DFT results

HfSH2 (space group Pmn21) by r²SCAN -> volume 11 Å³/atom
MgLaNiSi2 (space group I-4m2) by LDA -> density of states within about 0.2 eV of the Fermi level 0.286 states/eV per atom
CdSc2InN (space group P4/mmm) by N12 (remark: without LO-TO splitting) -> top optical phonon 396 cm-1
tetragonal Ca3PbS4 (space group P4/mmm), P = 2 GPa by HSE -> theoretical smallest direct gap 1.679 eV
tetragonal Ag2S4SnZn (space group I-42m), +1% (001) biaxial strain by HSE -> theoretical band gap 1.4 eV
tetragonal In (space group I4/mmm), (100) plane strained biaxially by +3%, remaining dimensions unchanged by rev-vdW-DF2 (remark: doubtful) -> energy relative to the unstrained cell 11.70 meV/atom
Ti2InO (space group P63/mmc) by MACE-MPA-0 (machine-learned potential) -> bulk modulus 131 GPa
trigonal IIn3STe (space group P3m1) by GGA-PBEsol -> lowest optical phonon at the zone centre (negative if imaginary) 41.76 cm⁻¹, resistivity from phonons at 300 K (in the basal plane) 285.9 μΩ cm, resistivity from phonons at 300 K (along c) 346.6 μΩ cm, electron-phonon coupling constant λ 1.417, electrons' mean free path at 300 K 1.682 nm
monoclinic As3Nb3PSb2Ta3 (space group C2) by PET-MAD-S 1.6+D3(BJ) (machine-learned potential) -> volume 18 Å³/atom
rhombohedral Cd2Fe3Si (space group R-3m), (0001) plane strained biaxially by +2.4%, remaining dimensions unchanged by HSE -> lowest optical phonon at the zone centre (negative if imaginary) 95.44 cm⁻¹
ilmenite-type LiNbO3 (space group R-3), (0001) plane strained biaxially by +1%, remaining dimensions unchanged by GGA-PBEsol -> energy relative to the unstrained cell 2.207 meV/atom, mean in-plane stress, positive in tension 3.138 GPa
tetragonal AsTiV (space group P4/nmm) by MACE-MPA-0 (machine-learned potential) -> lowest optical phonon at the zone centre (negative if imaginary) 76.76 cm⁻¹
Ga3AlPAs3 (space group R3m) by HSE (remark: without LO-TO splitting) -> top optical phonon 387 cm-1
triclinic Al4S2SeTe3 (space group P1) by GGA-PBEsol -> bulk modulus 26 GPa
trigonal CNSi2Zr4 (space group P-3m1), -0.75% (0001) biaxial strain by r²SCAN -> volume 16 Å³/atom
LiNbO3-type MgTiO3 (space group R3c), +1% biaxial strain in the (10-10) plane by r²SCAN -> volume 10 Å³/atom; vs expt.: unstrained MgTiO3 (R-3): volume = 10.26 Å³/atom (diffraction)
hexagonal GeNTi2 (space group P63/mmc) by LDA -> density of states within about 0.2 eV of the Fermi level 0.543 states/eV per atom
CoPt2Ni (space group P2/m), +2.4% biaxial strain in the (001) plane by HSE -> volume 14 Å³/atom
monoclinic La3P2Se (space group C2/m) by GGA-PBEsol -> volume 27 Å³/atom
CoO2Pt delafossite, P = 15 GPa by vdW-DF3-opt2 -> density of states within about 0.2 eV of the Fermi level 0.137 states/eV per atom
TiNi4Al5 (space group P4/mmm) by GGA-PBEsol -> bulk modulus 158 GPa
orthorhombic Ba2F6Sn (space group Immm) by HSE -> theoretical smallest direct gap 5.694 eV
HfTiZnIn (space group P4mm), +2.4% biaxial strain in the (001) plane, other dimensions held by rev-vdW-DF2 -> density of states within about 0.2 eV of the Fermi level 1.087 states/eV per atom, mean Fermi velocity 2.308 10⁵ m/s, energy relative to the unstrained cell 15.69 meV/atom, mean in-plane stress, positive in tension 4.932 GPa
tetragonal Ba2CaCdSr (space group P4/mmm) by r2SCAN-L (remark: doubtful: it includes the strain energy of another functional's geometry) -> energy of formation 0.0 eV/atom